DFT results

- Ti2Mo3Si4 in P21/c: PET-OMAD-S (machine-learned potential) bulk modulus 184 GPa
- Pt2CuIn in P4/mmm: DFT (r2SCAN) bulk modulus 191 GPa
- orthorhombic EuBaH₂Cl₂ in Imma: vdW-DF2 bulk modulus 37 GPa
- AlB2-type tungsten diboride in P6/mmm: MACE-MPA-0 (machine-learned potential) bulk modulus 259 GPa [experiment: WB2 (P63/mmc): bulk modulus = 349 GPa (powder, ultrasonic)]
- tetragonal InAgMg₂Ba in I4mm: DFT-PBEsol bulk modulus 39 GPa
- tetragonal RhLaPF in P4/nmm: DFT-PBEsol bulk modulus 136 GPa
- TiRu4Ge3 in I4/mmm: DFT-PBEsol bulk modulus 242 GPa
- cubic CoNbGe in F4̄3m: hybrid DFT (HSE06) bulk modulus 206 GPa